DFT results

Calculations on KNaBe$_{2}$F$_{6}$ (space group C2/c) with r2SCAN yield an electron density of states mass of 0.60 m_e, an effective density of conduction states at 300 K of 1.2e+19 per cm³, a distance to the next conduction band of 2.67 eV, a hole mass of 20 m_e, a hole density of states mass of 26 m_e and an effective density of valence states at 300 K of 3.3e+21 per cm³. With r²SCAN+U, we obtain for harmunite (monocalcium ferrite) a shear modulus of 96.3 GPa, a Young's modulus of 245 GPa, a Poisson ratio of 0.27, a density of 4.80 g/cm³, a hydrostatic bulk modulus of 179 GPa and a universal anisotropy index of 0.07. In the lab, CaFe2O4 (Pnma) shows a density of 4.68 g/cm³ and a bulk modulus of 159 GPa (single crystal, single-crystal X-ray diffraction under pressure). With r²SCAN with spin–orbit coupling, we obtain for cotunnite-type thorium(IV) oxide a valence split off energy of 0.34 eV, a valence spin splitting of 0.00 meV, a valence spin splitting coefficient α of 0.00 eV Å, a conduction spin splitting of 0.00 meV and a conduction spin splitting coefficient α of 0.00 eV Å. Calculations on Ca$_{2}$P$_{2}$S$_{6}$ (space group P2$_{1}$/c) with r2SCAN yield a shear modulus of 20.0 GPa, a Young's modulus of 50.9 GPa, a Poisson ratio of 0.27, a density of 2.50 g/cm³, a hydrostatic bulk modulus of 36.9 GPa and a universal anisotropy index of 0.29. Calculations on Y$_{3}$Cu$_{2}$Ag (space group P4/mmm) with r2SCAN yield a plasma frequency of 4.85 eV, a rms Fermi velocity of 5.94 ×10⁵ m/s, a resistivity times mean free path of 12.7 ×10⁻¹⁶ Ω m², a lowest plasma frequency of 4.63 eV, a highest plasma frequency of 4.96 eV and a resistivity times mean free path along best axis of 11.8 ×10⁻¹⁶ Ω m². Calculations on BaCoF$_{5}$ (space group C2/m) with r²SCAN+U yield a mean Bader charge (Ba) of 1.75 e, a mean Bader charge (Co) of 1.98 e and a mean Bader charge (F) of -0.75 e. With r2SCAN, we obtain for BaPd$_{4}$Ga$_{4}$ (space group I4/m) a resistivity times mean free path along worst axis of 21.3 ×10⁻¹⁶ Ω m². Calculations on KBiVBr$_{6}$ (space group P$\bar{3}$1c) with r²SCAN+U+rVV10 yield a magnetisation of 0.12 T. Calculations on Ga3Ge (space group Pm-3m) with r2SCAN yield an interband ε2 (0.5 eV) of 166, an interband ε2 (0.75 eV) of 64, an interband ε2 (1 eV) of 49, an interband ε2 (1.25 eV) of 33, an interband ε2 (1.5 eV) of 37 and an interband ε2 (2 eV) of 18. Calculations on huntite-type terbium ferroborate with r²SCAN+U yield an electrons per atom (filled shells, O 2p) of 5.0 and a band centre from the valence band top (filled shells, O 2p) of -3.19 eV. With r2SCAN, we obtain for Ag$_{4}$In$_{3}$ (space group I4/mmm) an interband ε2 (0.5 eV) of 110, an interband ε2 (0.75 eV) of 75, an interband ε2 (1 eV) of 41, an interband ε2 (1.25 eV) of 29, an interband ε2 (1.5 eV) of 26 and an interband ε2 (2 eV) of 19. Calculations on aluminate sodalite Ca$_{4}$Al$_{6}$WO$_{16}$ (space group I$\bar{4}$3m) with r2SCAN yield an electron density of states mass of 0.57 m_e, an effective density of conduction states at 300 K of 1.1e+19 per cm³, a distance to the next conduction band of 0.46 eV, a hole mass of 4.2 m_e, a hole density of states mass of 4.1 m_e and an effective density of valence states at 300 K of 2.1e+20 per cm³. Calculations on MgP$_{8}$N$_{14}$ (space group Cmcm) with r²SCAN shifted to the HSE06 gap yield a refractive index at long wavelengths of 1.99, an electronic permittivity of 3.95, a refractive index at 589 nm of 2.02, a birefringence at long wavelengths of 0.007, a birefringence at 589 nm of 0.009 and a Abbe number of 48. With r2SCAN, we obtain for Pd4Zn2InSn (space group P4/mmm) a calculated band gap of 0.00 eV. Calculations on La$_{3}$Cu$_{2}$Ga$_{4}$ (space group Cm) with r2SCAN yield an electrons per atom (filled shells, Ga 4s) of 1.1, a band centre from the Fermi level (filled shells, Ga 4s) of -6.27 eV, an electrons per atom (filled shells, Ga 4p) of 2.2 and a band centre from the Fermi level (filled shells, Ga 4p) of -2.15 eV. With r²SCAN+rVV10, we obtain for Ba2Pd2SbAs (space group P-6m2) a quadrupole coupling size (Sb) of 196 MHz, a highest NQR line (Sb) of 58.8 MHz, a field gradient Vzz (As) of -15.9 ×10²¹ V/m², a field gradient's asymmetry (As) of 0.00, a quadrupole coupling size (As) of 120 MHz and a highest NQR line (As) of 59.8 MHz.